| Crystal | Space group | Case | measured | Theory | Result |
|---|---|---|---|---|---|
| CdHg2In3Sb3Se3 | Cm, no. 8 | - | - | DFT (r2SCAN) | average volume per atom 32.5 Å3/atom |
| Au2Ni3 | I4/mmm, no. 139 | at 3 GPa | - | DFT-PBEsol | lowest ω_opt(Γ) (< 0 if imaginary) 95.48 cm⁻¹ |
| cupric oxide | P4_2/mmc, no. 131 | - | CuO (C2/c): volume = 10.11 Å³/atom (diffraction) | LDA+U | average volume per atom 10.4 Å3/atom |
| La2Zn3Al | Cm, no. 8 | - | - | SG4 | near-Fermi-level density of states (DOS, window half-width ≈ 0.2 eV) 0.620 states/eV per atom |
| CaMgNb2B8 | Immm, no. 71 | - | - | DFT (r2SCAN) | average volume per atom 10.0 Å3/atom |
| AgPd | P4/mmm, no. 123 | 3 + 3 superlattice | - | DFT (r2SCAN) | average volume per atom 16.0 Å3/atom |
| LaZnGa | P6_3/mmc, no. 194 | - | - | HSEsol | lowest ω_opt(Γ) (< 0 if imaginary) -131.9 cm⁻¹ |
| zinc peroxide | Pa-3, no. 205 | -0.5% biaxial strain in the (110) plane | - | DFT-PBEsol | total (electronic + ionic) dielectric constant 10.4 |